formula; space group; case; theory; cell volume per atom [A^3/atom]; observed
cubic HfO₂; Fm3̄m; -; PET-OMat-S (machine-learned potential); 10.9; volume = 11.15 Å³/atom (diffraction)
CaMg2Cu3; P4/mmm; -; PBEsol; 17.1; -
MgAu₂Al; Fm3̄m; -; MS-PBEl; 16.6; -
ordered GaP₀.₇₅Sb₀.₂₅; I4̄2m; -; N12; 21.7; -
Al2SbAs; P-4m2; -; r²SCAN; 26.0; -
HfZrCS; P6̄m2; -; HSE06; 15.0; -
Ga₅AlN₆; C222; -; r2SCAN0; 11.0; -
CdGa₄Bi₄Se; R3m; -; MACE-MPA-0 (machine-learned potential); 32.1; -
BeO₂; Pa3̄; (001) plane strained biaxially by +2%; AM05; 6.7; -
Li₂AgAsS₄; I4̄2m; -; PBEsol+D3(BJ); 19.6; -
L10 AuCu; P4/mmm; -; HSE06; 14.8; volume = 14.39 Å³/atom (diffraction)
Zr₆Ni₂ON; C2/m; -; r2SCAN+rVV10; 16.0; -
TaMoN; P4/nmm; -; PBEsol; 12.1; volume = 12.34 Å³/atom (diffraction)
VIr₃Al₂; P4/mmm; -; HSE06; 13.4; -
V₂MoCu; Fm3̄m; -; vdW-DF2; 14.7; -
BaPdGe3; I4mm; -; MACE-MPA-0 (machine-learned potential); 22.5; -
NaTaN₂; R3̄m; pressurized to 10 GPa; MACE-MPA-0 (machine-learned potential); 11.5; -
ordered Sn₀.₅Ge₂.₅C; R3m; (0001) plane strained biaxially by -1.5%; GFN1-xTB (tight binding); 19.0; -
ordered Mg₀.₄Zn₀.₆S₀.₈Te₀.₂; R3m; -; r²SCAN; 22.6; -
BaNiO₃; P6₃mc; -3% uniaxial deformation along [112̄0]; mBEEF; 13.3; unstrained BaNiO3 (P63mc): volume = 13.20 Å³/atom (diffraction)
SnS2; Fd-3m; -3.6% uniaxial strain along [001]; HSE06; 23.3; -
PtS2; R-3m; -; rev-vdW-DF2; 19.0; PtS2 (P-3m1): volume = 18.26 Å³/atom (diffraction)
ordered Zr₁.₅Ti₀.₅BiP; P3m1; -; SG4; 20.5; -
TiPtSi; Pnma; -; r²SCAN; 14.8; -